[r2SCAN+D3(BJ)] AsGa₃N₂ in Imm2, No. 44: calculated band gap = 0.00 eV
[GGA-PBEsol] KLaO₆Sn₂ in Amm2, No. 38, biaxially strained by +2% in the (010) plane (remark: doubtful): hole mass (harmonic mean over directions) = 1.905 m_e
[CHGNet 0.3.0 (machine-learned potential)] face-centered cubic cobalt: shear modulus (Hill average) = 45.79 GPa, Young's modulus (Hill average) = 122.0 GPa, elastic constant C11 = 146.2 GPa, elastic constant C12 = 108.3 GPa, elastic constant C44 = 81.53 GPa, Poisson's ratio (Hill average) = 0.332; vs measured: Young's modulus = 199.7 GPa (β (fcc), 298 K), C11 = 225 GPa (298 K), C12 = 160 GPa (298 K), C44 = 92 GPa (298 K), Poisson's ratio = 0.337 (β (fcc), 298 K); Co (P63/mmc): shear modulus = 80 GPa (298 K)
[PET-MAD-S 1.6 (machine-learned potential)] BaPtSb in P6̄m2, No. 187: volume = 29.8 Å³/atom
[GGA-PBE] C₃GeSi₃Sn in P3m1, No. 156, uniaxial strain ε = -1.6% along [112̄0]: volume = 14.2 Å³/atom
[Tersoff (force field)] high quartz (silica), uniaxial strain ε = -1% along [112̄0]: energy relative to the unstrained cell = 0.380 meV/atom, uniaxial stress, positive in tension = -0.841 GPa
[GGA-PBEsol] CoPtSi₂ in Pm, No. 6, under an applied pressure of 12 GPa: lattice constant a = 5.180 Å, lattice constant b = 3.325 Å, lattice constant c = 11.56 Å, density = 10.35 g/cm³, mean distance to the nearest neighbour = 2.272 Å, shortest distance from Pt to its first shell of neighbours = 2.363 Å
[GLLB-SC] cubic CsSnBr3 in Pm-3m: calculated smallest direct gap = 1.154 eV
[WC] AsBrMo in P6̄m2, No. 187: density of states within about 0.2 eV of the Fermi level = 0.983 states/eV per atom
[GGA-PBEsol] indium bismuthide in Pmmn, No. 59: volume = 29.0 Å³/atom; vs measured: InBi (P4/nmm): volume = 29.88 Å³/atom (diffraction)
[PBE+U] CuMn₂O₅Sr₂ in C2/m, No. 12: largest spin moment on one atom = 4.480 μB
[rev-vdW-DF2] rhenium ditelluride in R3m, No. 160: density = 9.392 g/cm³, mean distance to the nearest neighbour = 2.702 Å, lattice constant a = 3.699 Å, lattice constant c = 19.75 Å, mean distance from the Re site to its 6 nearest neighbours = 2.702 Å; vs measured: ReTe2 (orthorhombic, Pbca): density = 9.712 g/cm³ (calculated from lattice constants)
[PBE+D3(BJ)] P2OSe2 in P4/nmm, on the lattice of As2OSe2: calculated band gap = 0.00 eV
[r²SCAN] PdSe2 in Pa-3, +0.75% biaxial strain in the (110) plane: density of states within about 0.4 eV of the Fermi level = 0.567 states/eV per atom, energy relative to the unstrained cell = 0.690 meV/atom, mean in-plane stress, positive in tension = 0.739 GPa
[GGA-PBE] Sc3In2N5 in I4/mmm: calculated smallest direct gap = 0.411 eV
[WC] Ti4Nb3Al9 in P4/mmm, -3% biaxial strain in the (001) plane: density of states within about 0.4 eV of the Fermi level = 0.631 states/eV per atom
[SCAN] Bi₄CZr₄ in I4/mmm, No. 139 (remark: doubtful: it includes the strain energy of another functional's geometry): energy of formation = 0.17 eV/atom
[LDA] CrPSe₄, atomically thin sheet: calculated band gap = 0.00 eV
[GGA-PBE] BaZrSb6 in C2/m, +1.2% biaxial strain in the (001) plane: energy relative to the unstrained cell = 1.215 meV/atom, mean in-plane stress, positive in tension = 0.530 GPa
[GGA-PBEsol] hcp Cu in P63/mmc: lowest optical phonon at the zone centre (negative if imaginary) = 107.3 cm⁻¹
[PET-MAD-S 1.6 (machine-learned potential)] Ir₃La in R3̄m, No. 166, biaxially strained by +1.6% in the (0001) plane: energy relative to the unstrained cell = 7.153 meV/atom, mean in-plane stress, positive in tension = 3.767 GPa
[PBE+U] NiO₁₂Pt₂Sr₇ in R32, No. 155: volume = 14.7 Å³/atom
[r2SCAN+rVV10] nickel: volume = 10.4 Å³/atom; vs measured: volume = 10.94 Å³/atom (diffraction)
[HSE] CdO, sheet, +1.2% biaxial strain in its plane: electron affinity = 4.11 eV